Simulation summary

| Crystal | Space group | Case | Method | Remark | Volume [Å³/atom] | experiment |
|---|---|---|---|---|---|---|
| SnTiPb2O6 | P4mm | +1% uniaxial strain along [110] | LDA | doubtful: it relaxed to a cell whose proportions differ from the given one's by over 8% | 12.7 | - |
| Gd2CuO4 | I4/mmm | +3% biaxial strain in the (001) plane | r²SCAN | - | 13.4 | unstrained Gd2CuO4 (I4/mmm): volume 12.75 Å³/atom (diffraction) |
| Al2LuLaO6 | P-3m1 | at 9 GPa | r²SCAN | - | 11.8 | - |
| Ti2Hf | C2/m | - | r²SCAN | - | 19.0 | - |
| Hf3Si3N8 | R3 | +1.5% uniaxial strain along [1-100] | PBEsol | - | 11.5 | - |
| rock salt VC | - | - | CHGNet 0.3.0 (machine-learned potential) | - | 9.0 | volume 9.14 Å³/atom (diffraction) |
| BAl3As4 | Amm2 | +1.5% biaxial strain in the (100) plane | PBEsol | - | 21.0 | - |
| ZrTiO4 | P2/c | -1.2% biaxial strain in the (001) plane | PET-OMat-S (machine-learned potential) | - | 13.1 | - |
| Co2Fe2BC | Pm | -3% uniaxial strain along [100] | PET-OMat-S (machine-learned potential) | - | 9.5 | - |
| TiHfPb2O6 | I4/m | -0.75% biaxial strain in the (001) plane | PBE | - | 13.2 | - |
| Ag9Ni | P-6m2 | - | r²SCAN | - | 16.7 | - |
| Ge2Ga2Te5 | P-3m1 | - | LDA | - | 25.8 | - |